Li2HgI4 (Pmm2)
functional: HSE06
calculated direct gap E_g^dir: 1.19 eV
density: 4.64 g cm⁻³
formation energy with respect to competing phases: 94 meV atom⁻¹

CdSnI₄ (R-3m, no. 166)
functional: HSE06
calculated direct gap E_g^dir: 2.57 eV

LuGeF₇ (P2₁/c, no. 14)
functional: HSE06
calculated direct gap E_g^dir: 8.37 eV

SrB₂S₄ (Cc, no. 9)
functional: LDA
calculated direct gap E_g^dir: 2.01 eV

La₂CBr₂ (R-3m, no. 166)
functional: HSE06+D3
calculated direct gap E_g^dir: 1.01 eV
density: 5.56 g cm⁻³
formation energy with respect to competing phases: 166 meV atom⁻¹

ZnPtUO₆ (P312, no. 149)
functional: HSE06
calculated direct gap E_g^dir: 2.84 eV
density: 9.46 g cm⁻³
formation energy with respect to competing phases: 87 meV atom⁻¹

Rb₂(NO₂)Cl (Pmn2₁, no. 31)
functional: HSE06+D3
calculated direct gap E_g^dir: 4.71 eV
density: 2.75 g cm⁻³
formation energy with respect to competing phases: 10 meV atom⁻¹

BiOI (Pnma, no. 62)
functional: HSE06
calculated direct gap E_g^dir: 2.95 eV
measured: BiOI (P4/nmm): smallest direct gap 1.94 eV (298 K, optical absorption)

(H₃O)Ge₂HBr₂ (P3m1, no. 156)
functional: r²SCAN+rVV10
calculated direct gap E_g^dir: 0.62 eV

BaCaSn (Pnma, no. 62)
functional: HSE06
calculated direct gap E_g^dir: 0.68 eV

K₃OCl (Pm-3m, no. 221)
functional: HSE06
calculated direct gap E_g^dir: 2.22 eV
density: 2.03 g cm⁻³
formation energy with respect to competing phases: 20 meV atom⁻¹

NaHSe (Pmc21)
functional: HSE06
calculated direct gap E_g^dir: 3.12 eV

monoclinic SrNb₂O₆
functional: HSE06
calculated direct gap E_g^dir: 4.53 eV
measured: band gap 4.18 eV (powder, UV-vis diffuse reflectance absorption edge)

Na₆HSe₂Cl (Fm-3m, no. 225)
functional: HSE06
calculated direct gap E_g^dir: 3.84 eV

Li2MoO4 (I-4)
functional: HSE06
calculated direct gap E_g^dir: 5.88 eV

Al₃BS₆ (C2, no. 5)
functional: r2SCAN
calculated direct gap E_g^dir: 2.74 eV

antiperovskite Mg₃SbN
functional: HSE06
calculated direct gap E_g^dir: 1.56 eV
calculated band gap with SOC: 1.25 eV
measured: Mg3SbN (Pm-3m): smallest direct gap 1.3 eV (film, 295 K, optical absorption onset)

M'-LuTaO₄
functional: r²SCAN+rVV10
calculated direct gap E_g^dir: 4.91 eV

Sm3AgSnS7 (P63)
functional: HSE06
remark: 4f levels left out
calculated direct gap E_g^dir: 2.79 eV

LiBrO3·H2O (P1)
functional: rev-vdW-DF2
calculated direct gap E_g^dir: 4.34 eV

KScTe₂ (R-3m, no. 166)
functional: HSE06
calculated direct gap E_g^dir: 2.25 eV

CsSr(N₃)Cl₂ (Pm, no. 6)
functional: HSE06
calculated direct gap E_g^dir: 5.71 eV

NdTiNbO₆ (P2₁/c, no. 14)
functional: HSE06
remark: 4f levels left out
calculated direct gap E_g^dir: 4.38 eV

Lu₄B₆O₁₅ (R3, no. 146)
functional: r2SCAN
calculated direct gap E_g^dir: 5.52 eV

Ba₃B₂Se₆ (R-3c, no. 167)
functional: HSE06
calculated direct gap E_g^dir: 3.42 eV

Sc₂Ta₄O₂Se₁₁ (P-1, no. 2)
functional: HSE06
calculated direct gap E_g^dir: 1.00 eV
calculated band gap with SOC: 0.94 eV

Li₂CN₂ (I4/mmm, no. 139)
functional: HSE06
calculated direct gap E_g^dir: 4.87 eV
density: 1.54 g cm⁻³
formation energy with respect to competing phases: -326 meV atom⁻¹
measured: density 1.51 g/cm³ (tetragonal)

LaBN₂ (P-6, no. 174)
functional: HSE06
calculated direct gap E_g^dir: 1.98 eV

HgHCO₃ (P-1, no. 2)
functional: HSE06+D3
calculated direct gap E_g^dir: 4.77 eV
density: 5.39 g cm⁻³
formation energy with respect to competing phases: -25 meV atom⁻¹

BaAlGeF (P3m1, no. 156)
functional: HSE06
calculated direct gap E_g^dir: 1.65 eV

Rb₂NaYCl₆ (Fm-3m, no. 225)
functional: HSE06
calculated direct gap E_g^dir: 6.50 eV

La4AsP3 (Pm-3m)
functional: HSE06
calculated direct gap E_g^dir: 0.08 eV